Computed values

SrOCl in C2/m / HSE06+D3 / calculated min. direct gap: 4.952 eV
Mo3 V2 Zr1 in Cmmm, no. 65, on the lattice of TiV2Mo3 / vdW-DF2 / N(E) within ~0.2 eV of EF: 0.896 states/eV per atom
O1 Rb1 in Immm, no. 71 / BLYP / mean atomic volume: 24 Å³ per atom
Cd3 Se7 Zn4 in R3m, no. 160 / r2SCAN+rVV10 / conduction-band effective mass: 0.11 m0
La1 Mg4 Y1 in F-43m, no. 216, -4.5% biaxial strain in the (110) plane / vdW-DF-C09 / N(E) within ~0.2 eV of EF: 0.952 states/eV per atom / E_strain: 30.17 meV per atom / average of the two in-plane principal stresses (tension taken as positive): -4.406 GPa
ordered Cd0.5Hg0.5S0.5Te0.5 in Pmm2, no. 25 / PET-OMAD-S (machine-learned potential) / bulk modulus K: 48 GPa
As2 Mo1 Si2 Ta1 in P4mm, no. 99 / MS-PBEl / mean atomic volume: 16 Å³ per atom
AlLa2Y in P4/mmm, on the lattice of MgLa2Y / PET-OMAD-S (machine-learned potential) (remark: doubtful: it relaxed to a cell whose proportions differ from the given one's by over 8%; without LO-TO splitting) / maximum zone-center phonon frequency (no LO-TO splitting): 137 1/cm
InPd2Ga in Cmcm / PET-OMat-S (machine-learned potential) / formation energy: -0.5 eV atom⁻¹
Au1 Br1 Cl1 I1 Na4 in P2/m, no. 10, -0.8% uniaxial strain along [001] / r²SCAN / E_strain: 0.153 meV per atom / uniaxial stress σ (positive in tension): -0.226 GPa
rocksalt silver bromide / DFT-LDA (remark: without LO-TO splitting) / maximum zone-center phonon frequency (no LO-TO splitting): 97 1/cm [expt.: highest zone-centre phonon 79 cm⁻¹ (290 K, far-infrared reflection)]
magnesium oxide in Fm-3m, no. 225, +3% shear strain between [001] and [110] / B1WC / calculated Eg: 6.2 eV [expt.: unstrained MgO (rock-salt, Fm-3m): band gap 7.8 eV (approximate)]
Cu3 Sn1 in Immm, no. 71 / AM05 / calculated Eg: 0.0 eV [expt.: Cu3 Sn1 (phase not stated): band gap 0 eV (a metal, no gap)]
Ca2 Te4 Th1 in Cmmm, no. 65 / r²SCAN / mean atomic volume: 37 Å³ per atom
PtCoO2 in R-3m, +2.4% biaxial strain in the (0001) plane / r²SCAN / mean atomic volume: 11 Å³ per atom
Mg3 Pt2 Sc3 in P-62m, no. 189 / PET-OMat-S (machine-learned potential) / mean atomic volume: 21 Å³ per atom